First-principles data

Task: estimate the DFT (PBEsol) result for barium vanadium cobalt phosphide (BaVCoP2) (I-4m2, #119) (under an applied pressure of 3 GPa).
Answer: electronic DOS in a window of about ±0.2 eV centered on the Fermi energy 0.881 states/eV per atom, spin polarization ratio near the Fermi energy 28.75 % and largest on-site spin moment 0.334 Bohr magnetons

Task: estimate the DFT (PBEsol) result for cobalt nickel tantalum germanide (CoNi3TaGe) (P3m1, #156).
Answer: electronic DOS in a window of about ±0.2 eV centered on the Fermi energy 0.728 states/eV per atom

Task: estimate the LAK result for Pt5Ni (Cmmm).
Answer: electronic DOS in a window of about ±0.2 eV centered on the Fermi energy 1.057 states/eV per atom, spin polarization ratio near the Fermi energy -34.42 % and largest on-site spin moment 1.196 Bohr magnetons

Task: estimate the DFT (PBEsol) result for the Co-Pt-Cu-Al compound Co2PtCu4Al3 (P3m1, #156).
Answer: electronic DOS in a window of about ±0.2 eV centered on the Fermi energy 0.806 states/eV per atom, spin polarization ratio near the Fermi energy -26.41 % and largest on-site spin moment 0.982 Bohr magnetons

Task: estimate the DFT-LDA result for bismuth nickel oxide (BiNiO3) (R3m, #160).
Answer: electronic DOS in a window of about ±0.2 eV centered on the Fermi energy 0.478 states/eV per atom and largest on-site spin moment 0.000 Bohr magnetons
In experiments on BiNiO3 (P-1), the ordered moment is 1.76 μB (for Ni, 5 K, neutron powder diffraction).

Q: What does HSE06 hybrid DFT give for TaIr2 (Fd-3m) (on the lattice of TaCo2)?
A: The electronic DOS in a window of about ±0.2 eV centered on the Fermi energy is 0.774 states/eV per atom, the GH is 234.8 GPa, the Young's modulus (Voigt–Reuss–Hill average) is 625.1 GPa, the elastic modulus C11 is 855.1 GPa, the elastic modulus C12 is 496.8 GPa and the elastic modulus C44 is 281.4 GPa.

Q: What does WC give for Sr (Im-3m) (+1.5% biaxial strain in the (111) plane)?
A: The electronic DOS in a window of about ±0.2 eV centered on the Fermi energy is 1.504 states/eV per atom and the average band velocity magnitude at EF is 2.563 10⁵ m/s.

Task: estimate the PBEsol+D3(BJ) result for the Cu-Ag-Al compound Cu4AgAl5 (P4/mmm, #123) (ε_[110] = +2.4%, uniaxial).
Answer: electronic DOS in a window of about ±0.2 eV centered on the Fermi energy 0.318 states/eV per atom

Q: What does DFT (PBEsol) give for the Ti-Cu-Al compound Ti4CuAl (P4/mmm, #123) (-1.5% isotropic strain within the (110) plane)?
A: The electronic DOS in a window of about ±0.2 eV centered on the Fermi energy is 0.919 states/eV per atom, the E_strain is 3.898 meV per atom and the mean in-plane stress σ∥ (positive = tensile) is -2.485 GPa.

Task: estimate the WC result for the Ni-Ir-Cu compound NiIrCu6 (P4/mmm, #123) (+2% (001) biaxial strain, out-of-plane dimension fixed).
Answer: electronic DOS in a window of about ±0.2 eV centered on the Fermi energy 0.758 states/eV per atom

Q: What does MS-PBEl give for RhPd3 (C2/m)?
A: The electronic DOS in a window of about ±0.2 eV centered on the Fermi energy is 1.822 states/eV per atom and the average band velocity magnitude at EF is 2.577 10⁵ m/s.

Q: What does r2SCAN meta-GGA give for titanium nickel arsenide (TiNi5As) (P4/mmm, #123)?
A: The electronic DOS in a window of about ±0.2 eV centered on the Fermi energy is 0.444 states/eV per atom.

Q: What does r2SCAN meta-GGA give for the Ba-Sr-Cu compound BaSr2Cu4 (Immm, #71) (in the BaSr2Ag4 lattice)?
A: The electronic DOS in a window of about ±0.2 eV centered on the Fermi energy is 0.508 states/eV per atom.

Q: What does DFT-LDA give for AlAuB4 (P6/mmm) (at 3 GPa)?
A: The electronic DOS in a window of about ±0.2 eV centered on the Fermi energy is 0.151 states/eV per atom.

Task: estimate the r2SCAN meta-GGA result for Ta8Ru (I4/mmm) (+3% biaxial strain in the (100) plane, other dimensions held).
Answer: electronic DOS in a window of about ±0.2 eV centered on the Fermi energy 0.970 states/eV per atom, E_strain 44.67 meV per atom and mean in-plane stress σ∥ (positive = tensile) 12.79 GPa

Q: What does HSE06 hybrid DFT give for vanadium chromium germanide (V3Cr3Ge2) (R32, #155)?
A: The electronic DOS in a window of about ±0.2 eV centered on the Fermi energy is 0.360 states/eV per atom.